DFT results

Ge6S3SeTe2 (Pm); LDA; calculated widest gap near the Fermi level 0.491 eV; calculated gap between filled and empty levels 0.491 eV
BaSrTiS4 (P21/m); r²SCAN; calculated widest gap near the Fermi level 2.543 eV; calculated gap between filled and empty levels 2.543 eV
KBiSeTe (R3m), Cl(Se) center, 1-in-7 replacement; r2SCAN+D3(BJ); calculated widest gap near the Fermi level 1.395 eV; calculated gap between filled and empty levels 0.000 eV
InGa2P3 (P2), S(P) center (next to 3 Ga and 1 In), 1-in-12 replacement; SOGGA; calculated widest gap near the Fermi level 0.809 eV; calculated gap between filled and empty levels 0.000 eV
Si3CGe2 (C2221), Sn(C) center, 1-in-4 replacement; HSE06; calculated widest gap near the Fermi level 0.324 eV; calculated gap between filled and empty levels 0.324 eV
AgHg2GaS4 (I-42m), Cu(Ag) center, 1-in-4 replacement; HSE06; calculated widest gap near the Fermi level 1.167 eV; calculated gap between filled and empty levels 1.167 eV
MgCd4Te5 (R3m), Br(Te) center (site 4 of 5), 1-in-20 replacement; r²SCAN; calculated widest gap near the Fermi level 1.170 eV; calculated gap between filled and empty levels 0.000 eV
ScInAl2N4 (Pmm2); r2SCAN+D3(BJ)-ATM; calculated widest gap near the Fermi level 2.073 eV; calculated gap between filled and empty levels 2.073 eV
SnGeSi2O8 (P-4), neutral Sn(Si) center, 24-atom supercell; HSE06; calculated widest gap near the Fermi level 5.200 eV; calculated gap between filled and empty levels 5.200 eV
thortveitite-type scandium disilicate, Li(Si) center, 1-in-6 replacement; GW (G0W0 from r2SCAN); calculated widest gap near the Fermi level 4.022 eV; calculated gap between filled and empty levels 1.951 eV
HgZnSTe (I212121), neutral V(Hg) center, 32-atom supercell; HISS; calculated widest gap near the Fermi level 1.839 eV; calculated gap between filled and empty levels 1.839 eV
CaGa2SiN4 (I-42m), neutral V(Si) center, 32-atom supercell; GW (G0W0 from r2SCAN); calculated widest gap near the Fermi level 1.171 eV; calculated gap between filled and empty levels 1.171 eV
Al5P3As2 (C2), neutral V(As) center, 30-atom supercell; evGW0@r2SCAN (remark: doubtful); calculated widest gap near the Fermi level 0.986 eV
tungsten dinitride (WN2) (Fd-3m); HSE06; calculated widest gap near the Fermi level 1.421 eV; calculated gap between filled and empty levels 1.421 eV
MgBeZn2Te4 (P3m1), Ga(Zn) center (site 1 of 2), 1-in-8 replacement; HSE06 (remark: doubtful); calculated widest gap near the Fermi level 1.182 eV; net spin moment of the cell 0.500 μB; largest spin moment on one atom 0.126 μB
bixbyite scandia, Y(Sc) center (site 2 of 2), 1-in-16 replacement; r2SCAN+rVV10; calculated widest gap near the Fermi level 4.471 eV; calculated gap between filled and empty levels 4.471 eV; vs experimental value: undoped Sc2O3 (Ia-3): band gap 5.7 eV
zinc metastannate (ZnSnO3) (Pnc2), neutral V(O) center (site 2 of 4), 40-atom supercell; HSE06; calculated widest gap near the Fermi level 2.478 eV; calculated gap between filled and empty levels 2.478 eV; vs experimental value: undoped ZnSnO3 (R-3): optical gap 3.7 eV (at an unstated temperature, by optical absorption)
H2MoO3Cl2 (Pmn21), Ta(Mo) center, 1-in-4 replacement; GW (G0W0 from r2SCAN) (remark: doubtful); calculated widest gap near the Fermi level 2.405 eV
HfZr2TiSe8 (P3m1); LC-ωPBE; calculated widest gap near the Fermi level 4.923 eV; calculated gap between filled and empty levels 4.923 eV
Cd5SSeTe3 (Cm); HSEsol; calculated widest gap near the Fermi level 0.863 eV; calculated gap between filled and empty levels 0.863 eV
HgZnSe2 (P1), neutral V(Se) center (site 3 of 4), 32-atom supercell; r²SCAN; calculated widest gap near the Fermi level 1.194 eV; calculated gap between filled and empty levels 1.194 eV
Ba2BiI (R-3m), Ca(Ba) center, 1-in-14 replacement; MS-PBEl; calculated widest gap near the Fermi level 1.173 eV; calculated gap between filled and empty levels 1.173 eV
GeSi5 (Amm2), C substituting for Ge, 1 in 12; M06-SX; calculated widest gap near the Fermi level 0.837 eV; calculated gap between filled and empty levels 0.837 eV
Mg2Y3CrS8 (R-3m), neutral H(i) center, 28-atom supercell; r²SCAN; calculated widest gap near the Fermi level 1.391 eV; calculated gap between filled and empty levels 0.000 eV